Calculated properties

Ce3Al (P63/mmc); LAK; lattice constant a 7.089 Å; lattice constant c 5.575 Å; vs expt.: a = 7.043, c = 5.451 Å (diffraction)
Ni$_2$MnGa (Fm-3m, cubic); PBE0; lattice constant a 5.859 Å; vs expt.: a = 5.823 Å (cubic austenite)
hexagonal VSi$_2$; AM05; lattice constant a 4.511 Å; lattice constant c 6.317 Å; vs expt.: a = 4.571, c = 6.372 Å
Eu$_2$O$_2$(SO$_4$) (C2/c, monoclinic); AM05; lattice constant a 13.604 Å; lattice constant b 4.211 Å; lattice constant c 8.174 Å; cell angle β 107.90 degrees
alpha-GeTe; RPBE; lattice constant a 4.259 Å; lattice constant c 11.357 Å; vs expt.: a = 4.156, c = 10.663 Å (rhombohedral, hexagonal axes)
dhcp La (P63/mmc); r²SCAN; lattice constant a 3.787 Å; vs expt.: a = 3.774, c = 12.17 Å (four-layer hexagonal close-packed cell)
Sn2Ta2O7 (Fd-3m); rVV10; lattice constant a 10.761 Å; vs expt.: a = 10.47 Å (diffraction)
stannite-type Cu$_2$CdSnSe$_4$; GGA-PBE; lattice constant a 5.916 Å; lattice constant c 11.601 Å; vs expt.: a = 5.832 Å (tetragonal)